DFT results

With r²SCAN, we obtain for monoclinic Pt6Ag5 in C2/m, monoclinic an atomic volume of 16.0 Å^3/atom.

With PBEsol, we obtain for tetragonal InBi in P4/nmm, tetragonal an atomic volume of 29.3 Å^3/atom. Experimentally, it has a volume of 29.88 Å³/atom (diffraction).

With r2SCAN+SOC, we obtain for orthorhombic VW3N4 in Imm2, orthorhombic an atomic volume of 9.8 Å^3/atom.

With r²SCAN, we obtain for orthorhombic Sc2Mn3Cd4 in Fmmm, orthorhombic an atomic volume of 19.5 Å^3/atom.